Simulation summary

According to MACE-MPA-0+D3(BJ) (machine-learned potential), rhombohedral TaK7O6 (R3) (remark: doubtful: the cell is unstable against strain in DFT) has a C11 of -10.14 GPa, a C12 of 92.87 GPa, a C13 of 29.94 GPa, a C33 of 64.22 GPa and a C44 of 12.42 GPa.

According to SOGGA, trigonal VTiSeTe3 (P3m1) has a total magnetic moment per atom of 0.15 μB/atom.

At the r2SCAN+SOC level, monoclinic HgCd2MgSSe3 (Pm) shows a V/N of 27.4 Å³/atom.

According to MACE-MPA-0+D3(BJ) (machine-learned potential), rhombohedral Zn3Mg2STe4 (R3m) (+1% biaxial strain in the (11-20) plane) has a V/N of 28.6 Å³/atom.

According to MS0, ScTi2PtN (I4/mcm) has a formation energy of -1.40 eV atom⁻¹.

At the hybrid DFT (HSE06) level, MgLa2HfO6 (R-3) shows a V/N of 13.0 Å³/atom.

According to DFT-PBEsol, orthorhombic zirconium molybdate (-2% uniaxial strain along [001]) (remark: doubtful: the cell isn't fully relaxed) has a V/N of 17.9 Å³/atom. Experiment gives unstrained ZrMo2O8 (Pmn21) a volume of 17.87 Å³/atom (diffraction).

At the r2SCAN+SOC level, tetragonal AlInScZr (I4/mmm) shows a DOS near EF (about ±0.2 eV) of 0.759 states/eV per atom.

At the PET-OMAD-S (machine-learned potential) level, LaVO4 (I41/a) (started as I41/a) shows a Debye temperature derived from elastic moduli of 263.0 K.

At the hybrid DFT (HSE06) level, tetragonal B5N2P2As (I-4m2) shows a V/N of 9.5 Å³/atom.

At the hybrid DFT (HSE06) level, tetragonal CuIr2Ta (I4/mmm) (+1.6% biaxial strain in the (001) plane) (remark: without LO-TO splitting) shows a highest optical phonon frequency at Γ of 209 cm^-1.

At the DFT (r2SCAN) level, Ti2AuC (R-3m) shows a ρλ perpendicular to the c-axis of 10.26 10⁻¹⁶ Ω m² and a (ρλ)_c of 24.83 10⁻¹⁶ Ω m².

According to DFT (r2SCAN), Cu2HfBr6 (R-3) (remark: doubtful) has a hole conductivity effective mass (directional harmonic mean) of 1.446 m0.

At the PET-OMAD-S (machine-learned potential) level, Ag3Ga (Pm-3m) shows a bulk modulus of 99 GPa.

According to hybrid DFT (HSE06), Hg3Zn2Te5 (I-4m2) (+1.2% uniaxial strain along [001]) has a V/N of 32.8 Å³/atom.

According to hybrid DFT (HSE06), hexagonal Zn2BeSTe2 (P63mc) (+1.5% biaxial strain in the (11-20) plane) has a V/N of 24.2 Å³/atom.